Calculated properties

CaFe2O4-type SrIn2O4 / HSE06 hybrid DFT / calculated energy gap: 3.5 eV; vs lab value: band gap = 3.6 eV (tunnel structure)
beta-K3AlF6 (I4/m) / revTPSS / calculated direct gap Eg^dir: 6.89 eV
erbium cadmium sulfide (Er2CdS4) (Fd-3m, no. 227) / BLYP / cell parameter a: 11.396 Å; vs lab value: a = 11.198 Å (spinel)
Cu2MnAl Heusler alloy / BEEF-vdW / volume per atom: 13 A^3/atom; vs lab value: volume = 13.17 Å³/atom (diffraction)
RbPSe6 (Pca21, no. 29) / DFT-LDA / formation energy from the elements: -0.3 eV atom⁻¹
Cu2NiSn (Fm-3m) / r2SCAN+D3 / formation energy from the elements: 0.1 eV atom⁻¹; vs lab value: Cu2NiSn (alloy, Fm-3m): formation enthalpy = -56.39 kJ/mol (298 K, tin solution drop calorimetry)
BiTeI (P3m1, no. 156) / revPBE (remark: it relaxed far from the starting structure) / NAC-corrected ω_max at Γ: 143 cm-1
Li3Al2 (R-3m) / vdW-DF3-opt2 / cell parameter a: 4.441 Å / unit-cell edge length c: 13.973 Å; vs lab value: a = 4.482, c = 14.18 Å (powder X-ray diffraction)
orthorhombic BaBr2 (Pnma), on the r2SCAN+rVV10 structure / CAM-B3LYP / calculated direct gap Eg^dir: 8.30 eV
CsIO3 (R3m, no. 160), r2SCAN-optimized structure / G0W0@r2SCAN, plus r2SCAN's shift by spin-orbit coupling / calculated energy gap: 5.3 eV; vs lab value: band gap = 4.2 eV (powder)
thenardite (Na2SO4) (Fddd) / BLYP / volume per atom: 13 A^3/atom; vs lab value: volume = 12.67 Å³/atom (diffraction)
spinel Ag2MoO4 / PET-MAD, harmonic, on a structure that the potential relaxed and DFT didn't (remark: without LO-TO splitting) / highest optical phonon frequency at Γ: 848 cm-1; vs lab value: highest zone-centre phonon = 872 cm⁻¹ (powder, 295 K, micro-Raman)
wurtzite GaN (P63mc) / DFT (PBE) / cell parameter a: 3.222 Å / unit-cell edge length c: 5.246 Å; vs lab value: a = 3.189, c = 5.186 Å (hexagonal)
wurtzite InN / r2SCAN0 / elastic stiffness coefficient c33: 250 GPa / elastic stiffness coefficient c44: 57.5 GPa / elastic stiffness coefficient c66: 63.2 GPa; vs lab value: InN (P63mc): C33 = 265 GPa (film, grazing-incidence inelastic x-ray scattering), C44 = 55 GPa (film, grazing-incidence inelastic x-ray scattering), C66 = 58 GPa (film, grazing-incidence inelastic x-ray scattering)
manganese boride (MnB4) (P21/c, no. 14) / HSE06 hybrid DFT / Mn spin magnetic moment ms: 0.88 μB
CaGeO3 perovskite (Pnma, no. 62) / B3LYP / volume per atom: 11 A^3/atom; vs lab value: volume = 10.32 Å³/atom (diffraction)
NaCl-type YS / r2SCAN+rVV10 / binding energy per atom relative to free atoms: 6.02 eV atom⁻¹
fcc Ag / DFT-LDA / elastic stiffness coefficient c33: 167 GPa / elastic stiffness coefficient c44: 58.6 GPa / elastic stiffness coefficient c66: 58.6 GPa; vs lab value: C44 = 46.1 GPa (single crystal)
CaSnSiO5 (C2/c, no. 15) / r2SCAN meta-GGA / low-frequency dielectric constant: 18; vs lab value: static permittivity = 11.4 (polycrystal, microwave dielectric measurement)
Er (P63/mmc) / optB88-vdW / elastic stiffness coefficient c33: 93.6 GPa / elastic stiffness coefficient c44: 28.7 GPa / elastic stiffness coefficient c66: 28.8 GPa; vs lab value: C33 = 85.54 GPa (hexagonal, single crystal, 298 K), C44 = 27.53 GPa (hcp, 300 K)
orthorhombic perovskite AgNbO3 (Pbcm, no. 57) / B3LYP / calculated energy gap: 3.8 eV; vs lab value: band gap = 2.8 eV (polycrystal, UV-vis absorption)
rocksalt EuTe / r2SCAN+rVV10 / total magnetic moment per atom: 3.5 Bohr magnetons per atom
argutite (GeO2) / HSE06 hybrid DFT / bulk elastic modulus: 254 GPa; vs lab value: bulk modulus = 265 GPa (rutile)
Fe3Al intermetallic (Fm-3m, no. 225) / r2SCAN+D4 / volume per atom: 12 A^3/atom
Cd4P2I3 (Pbca, no. 61) / r2SCAN0 / calculated direct gap Eg^dir: 3.30 eV
RbTi2(PO4)3 (R-3c, no. 167) / revPBE+D3, Reuss's bound, as under hydrostatic pressure / bulk elastic modulus: 107 GPa; vs lab value: bulk modulus = 104 GPa (R-3c, single crystal, high-pressure single-crystal XRD)
orthorhombic Ba2SiO4 / BLYP / volume per atom: 17 A^3/atom; vs lab value: volume = 15.84 Å³/atom (diffraction)
rhombohedral BiI3 (R-3) / DFT (PBE) / formation energy from the elements: -0.5 eV atom⁻¹; vs lab value: formation enthalpy = -36 kcal/mol (AsI3 type, 298 K)
1T-SnSe2 / r2SCAN+D4 / formation energy from the elements: -0.4 eV atom⁻¹; vs lab value: formation enthalpy = -125 kJ/mol (298 K)
GdAg2 intermetallic (I4/mmm, no. 139) / r2SCAN meta-GGA (remark: in its own antiferromagnetic order) / total magnetic moment per atom: 0.0 Bohr magnetons per atom
V2CAs MAX phase / B3LYP / cell parameter a: 3.135 Å / unit-cell edge length c: 11.232 Å; vs lab value: a = 3.11, c = 11.3 Å (MAX phase)
cubic SrF2 (Fm-3m, no. 225) / RPBE / zone-center transverse-optic mode frequency ωTO: 171 cm-1; vs lab value: zone-centre TO phonon = 217 cm⁻¹ (fluorite)